Calculated properties

When NaLuS2 in R-3m is calculated with HSE06, the volume per atom is 21.8 Å3/atom. In experiments on it, the volume is 21.49 Å³/atom (293 K, diffraction).

When wurtzite BeO is calculated with optB86b-vdW, the isotropic shear modulus is 157 GPa, the isotropic Young's modulus is 378 GPa, the isotropic Poisson ratio ν is 0.206, the elastic stiffness c11 is 437 GPa, the elastic stiffness c12 is 120 GPa and the elastic stiffness c13 is 84.1 GPa. Experiment gives BeO (P63mc) a shear modulus of 165 GPa (293 K, polycrystal average from single-crystal data), a Young's modulus of 400 GPa (ceramic, hot pressed), a Poisson's ratio of 0.26 (ceramic), a C11 of 470 GPa (bromellite, 298 K), a C12 of 126.5 GPa (wurtzite, single crystal, 298 K, adiabatic) and a C13 of 88.48 GPa (single crystal, 300 K).

We ran LAK on β-Na₂S₂ in P6₃/mmc, hexagonal and found that its volume per atom is 21.6 Å3/atom. As measured, Na2S2 (R-3m) has a volume of 26.23 Å³/atom (diffraction).

We ran r2SCAN on the molybdenum antimonide Mo₃Sb₇ in Im-3m, cubic and found that its length of lattice vector a is 9.620 Å. In the lab, Mo3Sb7 (Im-3m) shows a = 9.569 Å (cubic Ir3Ge7-type, 300 K, powder X-ray diffraction).

When cubic pyrochlore Re₂Cd₂O₇ is calculated with r²SCAN0, the net magnetization is 0.36 Bohr magnetons per atom.

We ran r²SCAN+D4 on rhombohedral SbI3 in R-3 and found that its calculated energy band gap is 2.31 eV. Experimentally, SbI3 (R-3) has a band gap of 2.2 eV.

We ran MS2 on the tantalum aluminum carbide Ta₄AlC₃ in P6₃/mmc, hexagonal (remark: without LO-TO splitting) and found that its ω_max(Γ) is 728 cm^-1. Experiment gives Ta4AlC3 (P63/mmc) a highest zone-centre phonon of 685 cm⁻¹ (α, highest Raman-active mode, E1g, Raman spectroscopy).

We ran vdW-DF3-opt2 on CdCs₂Ge₃S₈ in P2₁2₁2₁, orthorhombic and found that its length of lattice vector a is 7.410 Å, its unit-cell edge length b is 12.156 Å and its c lattice constant is 17.142 Å. In the lab, it shows a = 7.419, b = 12.51, c = 17.084 Å (293 K, diffraction, on the paper's own axes).

When monoclinic ZrLi₂O₃ is calculated with BEEF-vdW, with its ensemble's spread, the formation energy is -2.77 eV per atom. In experiments on it, the formation enthalpy is -1757.3 kJ/mol (298 K).

We ran SCAN on 1T-ZrS₂ and found that its calculated direct band gap is 1.99 eV.

We ran PBE on scheelite-type PbWO4 in I41/a and found that its formation energy is -1.94 eV per atom. When PbWO4 (I41/a) is measured, the formation enthalpy is -1121 kJ/mol (298 K, Kubaschewski's thermochemical tables).

When Co3Sn2S2 in R-3m is calculated with OFR2, the volume per atom is 15.2 Å3/atom. In experiments on Co3Sn2S2 (R-3m), the volume is 15.54 Å³/atom (diffraction).

We ran r²SCAN0 on B2 IrY in Pm-3m, cubic (remark: in its own antiferromagnetic order) and found that its net magnetization is 0.00 Bohr magnetons per atom.

When skutterudite CoAs₃ is calculated with revPBE+D3, the B0 is 130 GPa. Measurements on it find a bulk modulus of 101 GPa (skutterudite).

We ran PBE+D3 on Ca4PrO(BO3)3 in Cm and found that its formation energy is -3.03 eV per atom.

When half-Heusler HfNiSn in F-43m is calculated with r²SCAN+rVV10, the formation energy is -0.70 eV per atom.

When the strontium bismuth oxide SrBi₂O₆ in P-31m, trigonal is calculated with LAK, the length of lattice vector a is 5.631 Å and the c lattice constant is 5.340 Å. In experiments on it, a = 5.541, c = 5.34 Å (diffraction).

When w-AlN is calculated with r²SCAN+D3, the highest vibrational frequency at Γ including longitudinal-transverse optical splitting is 934 cm^-1. As measured, it has a zone-centre LO phonon of 893 cm⁻¹ (wurtzite, A1).

We ran r²SCAN+rVV10 on natalyite (VNaSi₂O₆) and found that its cohesive energy E_coh is 6.16 eV per atom.

We ran B3LYP on 2H-WSe₂ (remark: it relaxed far from the starting structure; without LO-TO splitting) and found that its ω_max(Γ) is 302 cm^-1. In experiments on it, the highest zone-centre phonon is 310 cm⁻¹ (resonant Raman scattering).

When the barium tin sulfide BaSn₂S₅ in Pccn, orthorhombic is calculated with revPBE+D3, the volume per atom is 24.6 Å3/atom. Measurements on it find a volume of 25.21 Å³/atom (293 K, diffraction).

We ran HSE06 on Ba-I and found that its Debye characteristic temperature is 103 K. Experiment gives it a Debye temperature of 110 K (compiled low-temperature limit).

We ran PBE on akimotoite (MgSiO3) in R-3 and found that its length of lattice vector a is 4.783 Å and its c lattice constant is 13.723 Å. As measured, it has a = 4.72, c = 13.52 Å (ilmenite).

We ran revPBE on geikielite (MgTiO3) in R-3 and found that its formation energy is -2.79 eV per atom. In the lab, it shows a formation enthalpy of -1573 kJ/mol (geikielite, rhombohedral, 298 K).

When marshite (CuI) is calculated with HSE06+D3, the volume per atom is 26.5 Å3/atom. In the lab, it shows a volume of 27.74 Å³/atom (diffraction).

When inverse Heusler GaCoFe₂ is calculated with PBE, the formation energy is -0.14 eV per atom.

When melilite-type MgSr₂Si₂O₇ is calculated with r2SCAN, the volume per atom is 13.8 Å3/atom. As measured, it has a volume of 13.81 Å³/atom (293 K, diffraction).

We ran vdW-DF-cx on the lutetium nickel silicide LuNiSi₃ in Cmmm, orthorhombic and found that its length of lattice vector a is 3.878 Å, its unit-cell edge length b is 20.776 Å and its c lattice constant is 3.863 Å.

When InSb₂S₄Cl in C2/m, monoclinic is calculated with revPBE+D3, the length of lattice vector a is 19.465 Å, the unit-cell edge length b is 3.836 Å, the c lattice constant is 11.217 Å and the β is 117.67 degrees. In the lab, it shows a = 19.877, b = 3.852, c = 11.484 Å (293 K, X-ray diffraction, on the paper's own axes).

We ran r2SCAN on ZnB₁₂O₂₄H₁₀ in P2₁/c, monoclinic and found that its cohesive energy E_coh is 5.62 eV per atom.

When cubic Laves phase Ir₂Lu is calculated with vdW-DF2, the volume per atom is 19.1 Å3/atom. As measured, Ir2Lu (Fd-3m) has a volume of 17.25 Å³/atom (diffraction).

We ran r²SCANh on CaCu5-type Ni₅La and found that its volume per atom is 14.0 Å3/atom. In experiments on it, the volume is 14.42 Å³/atom (diffraction).